r2SCAN predicts that Ag2Ni3La (Cmmm) (lattice fixed to that of LaNi3Cu2) has a mean distance to the nearest neighbour of 2.470 Å and a mean distance from the Ag site to its 8 nearest neighbours of 2.519 Å.
DD-r2SCANH predicts that TeOF2 (P1) has a calculated smallest direct gap of 6.020 eV.
rSCAN gives CdSe (cadmium(II) selenide) (P6222) a calculated band gap of 0.46 eV. Experimentally, CdSe (hexagonal, P63mc) has a band gap of 1.8 eV.
PBEsol gives GaInNSb (Pmn21) a volume of 19.3 Å³/atom.
LDA predicts that Cu2Sr (P6/mmm) has a lowest optical phonon at the zone centre (negative if imaginary) of 126.7 cm⁻¹.
HSE06+D3(BJ) gives C5H3ClN2O2 (P1) (pressure: 2 GPa) a volume of 10.3 Å³/atom. In experiments on C5H3ClN2O2 (P1) at ambient pressure, the volume is 11.50 Å³/atom (100 K, diffraction).
PBEsol predicts that Mg6SSe5 (C2/m) has a mean electronic relative permittivity of 6.489 and a long-wavelength refractive index (mean over directions) of 2.547.
LDA gives Sn2HfS4Se2 (Cm) a formation energy of -0.78 eV/atom.
r2SCAN predicts that SnBa4SiO8 (Pm) (remark: doubtful) has a hole mass (harmonic mean over directions) of 4.962 m_e.
HISS gives RuSnGe (F-43m) a density of states within about 0.2 eV of the Fermi level of 0.616 states/eV per atom and a mean Fermi velocity of 6.681 10⁵ m/s.
r2SCAN+SOC gives Hg2PdRb2Cl8 (C2/m) (under +1.5% shear between [010] and [001]) a calculated band gap of 1.94 eV.
HSEsol predicts that SiTe (Cmc21) has a calculated band gap of 0.95 eV. In the lab, SiTe (amorphous) shows an optical gap of 1.24 eV (mobility edge to mobility edge transition, pump-probe reflectivity).
rMS-RPBEl predicts that NiCuYP2 (I-4m2) has a formation energy of -0.80 eV/atom.
r2SCAN gives Cd2YbSb2 (P-3m1) (remark: without LO-TO splitting) a highest zone-center phonon frequency of 136 cm-1.
r2SCAN predicts that Bi2Sr4Rb3KAs2 (Imm2) has a mean electron effective mass of 0.21 m_e.
mBEEF gives Mo3SSe2Te3 (P3m1) a density of states within about 0.2 eV of the Fermi level of 0.357 states/eV per atom.